Simulation summary

| Formula | Symmetry | measured | Theory | Result |
|---|---|---|---|---|
| thenardite-type silver sulfate | - | volume 13.40 Å³/atom (diffraction) | r²SCANh | V/N 14 A^3/atom |
| cubic Zn4B6O12Se | I-43m | - | r2SCAN | enthalpy of formation -2.2 eV atom⁻¹ |
| cubic GaGd3O | Pm-3m | - | r2SCAN | modulus of rigidity 48 GPa; E-modulus 121 GPa |
| rhombohedral molybdenum sulfide selenide | R3m | - | r²SCAN+D4 | magnetic moment 0.0 μB/atom |